formula	symmetry	case	functional	volume [Å³ per atom]	measured
KRhF6	R-3, no. 148	at 5 GPa	PET-OMat-S (machine-learned potential)	13.1	-
HfTeF2	R3m, no. 160	-	r2SCAN	16.3	-
A15 Cr3Pt	-	at 6 GPa	PET-MAD-S 1.6 (machine-learned potential)	12.2	Cr3Pt (Pm-3n) at ambient pressure: volume = 13.08 Å³/atom (diffraction)
Ni6CoSb	P-6m2, no. 187	-	SevenNet-l3i5 (machine-learned potential)	11.9	-
VPd	P2/m, no. 10	-	r2SCAN	13.9	-
Be3CdSe2Te2	R3m	-	PBEsol	22.1	-
MgCd3S2Se2	R3m	-2% biaxial strain in the (0001) plane	LDA	19.8	-
Cu4BP	P4/mmm, no. 123	-	mBEEF	11.9	-
Sr2NF	R-3m, no. 166	-	PET-MAD-S 1.6 (machine-learned potential)	19.1	-
HfMoGe	Pnma, no. 62	(100) biaxial strain, ε = +3%	SevenNet-l3i5 (machine-learned potential)	17.7	-
KAuSe2	P4/mbm, no. 127	(100) biaxial strain, ε = -2%	HSE06	28.0	unstrained KAuSe2 (P4/mbm): volume = 27.16 Å³/atom (diffraction)
ZrSi2Ge	I4/mmm	-	MS-PBEl	16.5	-
GaO	Immm, no. 71	-	PBEsol	13.4	-
BaHN	I4mm, no. 107	-	r²SCAN+D3(BJ)	17.2	-
PbGeSi3	R3m	-	PET-OMat-S (machine-learned potential)	24.9	-
Cu2ZnY2Se5	Cm	-	MACE-MPA-0 (machine-learned potential)	25.0	-
Co6In2CN	Fm-3m, no. 225	-	r2SCAN	11.3	-
BaSeBr	Immm, no. 71	uniaxially strained by -1.5% along [010]	PBEsol	35.0	-
PbTe	P6_3/mmc, no. 194	(11-20) biaxial strain, ε = +2.4%	LDA	33.3	unstrained PbTe (Fm-3m): volume = 33.36 Å³/atom (120 K, diffraction)
HfNbSi2C4	P3m1, no. 156	(0001) biaxial strain, ε = -1.5%	r2SCAN	12.4	-
Ta2Nb7	C2/m	+2% biaxial strain in the (100) plane	HSE06	17.9	-
ordered WReS3.5Se0.5	P3m1, no. 156	-	HSE06+D3(BJ)	16.7	-
BaZn2Sb	P4mm	-	HSE06	29.7	-
CaMgBiCl	R-3m	-	PET-OMAD-S+D3(BJ) (machine-learned potential)	26.2	-